{"formula": "2H-SiC", "sg": "P63mc", "case": "-1% uniaxial strain along [1-100]", "expt.": "unstrained SiC (P63mc): volume = 10.34 Å³/atom (diffraction)", "xc": "GFN1-xTB (tight binding)", "V/N [Å³/atom]": 11.2}
{"formula": "monoclinic Ge5Pb", "sg": "P21, #4", "xc": "SevenNet-l3i5 (machine-learned potential)", "V/N [Å³/atom]": 24.1}
{"formula": "cubic Ca2F6KRb", "sg": "Fm-3m, #225", "case": "+1% uniaxial strain along [001]", "xc": "r²SCAN", "elastic strain energy [meV per atom]": 0.439, "applied uniaxial stress (σ > 0 for tension) [GPa]": 1.140}
{"formula": "tetragonal GeSb", "sg": "P4/mmm, #123", "xc": "LDA", "DOS at the Fermi level [states/eV per atom]": 0.503, "mean magnitude of the group velocity on the Fermi surface [10⁵ m/s]": 12.27}
{"formula": "TaWC", "sg": "P3m1", "xc": "RPBE", "N(E) within ~0.2 eV of E_F [states/eV per atom]": 0.340, "mean magnitude of the group velocity on the Fermi surface [10⁵ m/s]": 6.499}
{"formula": "trigonal HfN3TiV", "sg": "P3m1, #156", "case": "-0.8% biaxial strain in the (10-10) plane", "xc": "PET-OMat-S (machine-learned potential)", "elastic strain energy [meV per atom]": 1.816, "mean in-plane normal stress in the tension-positive convention [GPa]": -3.646}
{"formula": "Ce2BiO2", "sg": "I4/mmm", "case": "+3% biaxial strain in the (100) plane", "xc": "GGA-PBE", "N(E) within ~0.2 eV of E_F [states/eV per atom]": 2.421, "spin polarisation near the Fermi level [%]": 91.09, "maximum local spin moment [Bohr magnetons]": 0.591}
{"formula": "rhombohedral CdO6Sn2Zn", "sg": "R3, #146", "xc": "PBE+D3(BJ)", "remark": "doubtful: it includes the strain energy of another functional's geometry", "E_form [eV/atom]": -1.44}
{"formula": "1T-PtTe2", "expt.": "density = 10.16 g/cm³ (moncheite), a = 4.026, c = 5.221 Å (Cd(OH)2 type, 293 K, X-ray powder diffraction)", "xc": "PBE+D3(BJ)", "mass density [g/cm^3]": 10.36, "mean distance to the closest neighbouring atom [Å]": 2.705, "lattice parameter a [Å]": 4.051, "cell parameter along the c axis [Å]": 5.078, "average Pt-site bond length (6 nearest neighbors) [Å]": 2.705}
{"formula": "β-Y2Si2O7", "sg": "C2/m", "xc": "HSE", "calculated smallest direct gap [eV]": 6.660}
{"formula": "InScN2", "sg": "P3m1", "xc": "WC", "V/N [Å³/atom]": 14.7}
{"formula": "Sc2AgCuCl8", "sg": "P-4", "xc": "SevenNet-l3i5 (machine-learned potential)", "incompressibility [GPa]": 5}
{"formula": "YMoSi", "sg": "P4/nmm", "xc": "GGA-PBEsol", "N(E) within ~0.2 eV of E_F [states/eV per atom]": 0.764}
{"formula": "Li2AgCl3", "sg": "Immm", "case": "+2.4% biaxial strain in the (100) plane, other dimensions held", "xc": "GGA-PBEsol", "remark": "without LO-TO splitting", "highest phonon wavenumber at q = 0 (without LO–TO splitting) [1/cm]": 257}
{"formula": "monoclinic BrClCoH4O2", "sg": "Cm, #8", "case": "no spin", "xc": "GGA-PBE", "remark": "doubtful", "lattice parameter b [Å]": 8.386}
{"formula": "LiZn", "sg": "I41/amd", "expt.": "LiZn (Fd-3m): volume = 15.14 Å³/atom (diffraction)", "xc": "MACE-MPA-0 (machine-learned potential)", "V/N [Å³/atom]": 14.7}
{"formula": "trigonal AlCOW", "sg": "P3m1, #156", "xc": "PET-OMAD-S (machine-learned potential)", "remark": "without LO-TO splitting", "highest phonon wavenumber at q = 0 (without LO–TO splitting) [1/cm]": 821}
{"formula": "orthorhombic Al6Cu3IrRu4", "sg": "Amm2, #38", "xc": "vdW-DF", "N(E) within ~0.4 eV of E_F [states/eV per atom]": 0.483}
{"formula": "orthorhombic Hf3O8Ti", "sg": "Pmm2, #25", "xc": "SCAN", "harmonic average of the effective mass of holes over crystal directions [m0]": 1.682}
{"formula": "Au3CdPb", "sg": "P3m1", "case": "-0.5% uniaxial strain along [11-20]", "xc": "GGA-PBEsol", "N(E) within ~0.2 eV of E_F [states/eV per atom]": 0.293, "elastic strain energy [meV per atom]": 0.016, "applied uniaxial stress (σ > 0 for tension) [GPa]": -0.045}
{"formula": "monoclinic GaInO3", "sg": "Cm, #8", "xc": "GGA-PBEsol", "conduction-band effective mass [m0]": 0.19}
{"formula": "monoclinic GeO8Si3", "sg": "C2/m, #12", "case": "-2.4% biaxial strain in the (001) plane", "xc": "SevenNet-0 (machine-learned potential)", "elastic strain energy [meV per atom]": 15.04, "mean in-plane normal stress in the tension-positive convention [GPa]": -11.61}
{"formula": "rhombohedral AlGa5N6", "sg": "R3, #146", "case": "-1.6% biaxial strain in the (0001) plane", "xc": "GGA-PBEsol", "harmonic average of the effective mass of holes over crystal directions [m0]": 0.520, "elastic strain energy [meV per atom]": 8.220, "mean in-plane normal stress in the tension-positive convention [GPa]": -7.362}
{"formula": "tetragonal FeMnNi6", "sg": "P4/mmm, #123", "case": "+1.5% biaxial strain in the (100) plane, other dimensions held", "xc": "PET-OMat-S (machine-learned potential)", "elastic strain energy [meV per atom]": 5.929, "mean in-plane normal stress in the tension-positive convention [GPa]": 5.535}